At the HSE06 level, potassium lanthanum niobium oxide (KLa2NbO6) (space group C2/m) ((010) biaxial strain, ε∥ = +3%, ε⊥ = 0) (remark: without LO-TO splitting) shows a highest-frequency Γ mode without LO–TO splitting of 792 cm⁻¹.
According to HSE06, InCuS2 (space group P3m1) (on the lattice of YCuS2) (remark: without LO-TO splitting) has a highest-frequency Γ mode without LO–TO splitting of 328 cm⁻¹. In experiments on unstrained InCuS2 (I-42d), the highest zone-centre phonon is 328 cm⁻¹ (infrared spectroscopy).
According to PBEsol, MgNbRuNi intermetallic (space group F-43m) (remark: without LO-TO splitting) has a highest-frequency Γ mode without LO–TO splitting of 327 cm⁻¹.
At the PBEsol level, Mg8In (space group I4/mmm) (remark: without LO-TO splitting) shows a highest-frequency Γ mode without LO–TO splitting of 224 cm⁻¹.
According to PET-OMat-S (machine-learned potential), Ti4RuPd (space group P4/mmm) (remark: without LO-TO splitting) has a highest-frequency Γ mode without LO–TO splitting of 323 cm⁻¹.
According to HSE06, scandium aluminum phosphide (ScAl4P5) (space group I-4) (remark: without LO-TO splitting) has a highest-frequency Γ mode without LO–TO splitting of 427 cm⁻¹.
At the PBEsol level, zinc scandium tin nitride (ZnSc2SnN4) (space group I-4) (remark: without LO-TO splitting) shows a highest-frequency Γ mode without LO–TO splitting of 625 cm⁻¹.
At the r²SCAN level, calcium silver sulfide (CaAg2S2) (space group I4/mmm) (remark: without LO-TO splitting) shows a highest-frequency Γ mode without LO–TO splitting of 280 cm⁻¹.
At the PBEsol level, ZrWIr6 intermetallic (space group P4/mmm) (remark: without LO-TO splitting) shows a highest-frequency Γ mode without LO–TO splitting of 225 cm⁻¹.
According to r2SCAN+D3(BJ), Au3SF2 (space group Immm) (+1.6% uniaxial deformation along [100]) (remark: without LO-TO splitting) has a highest-frequency Γ mode without LO–TO splitting of 350 cm⁻¹.
At the HSE06 level, niobium zinc carbide (Nb2ZnC) (space group P6_3/mmc) (remark: without LO-TO splitting) shows a highest-frequency Γ mode without LO–TO splitting of 677 cm⁻¹.
According to BLYP, indium phosphide (space group P4_2/mnm) (remark: without LO-TO splitting) has a highest-frequency Γ mode without LO–TO splitting of 309 cm⁻¹. Experimentally, InP (zinc blende (B3), F-43m) has a highest zone-centre phonon of 306.9 cm⁻¹ (confocal micro-Raman).